Compound	Space group	observed	Method	net magnetization [μ_B/atom]
Mn2CoIn	P4mm	Mn2CoIn (F-43m): saturation moment per atom 0.475 μB (polycrystal, 5 K, SQUID)	LDA	1.84
tetragonal CrBa2O4	I4/mmm	-	r²SCAN	0.29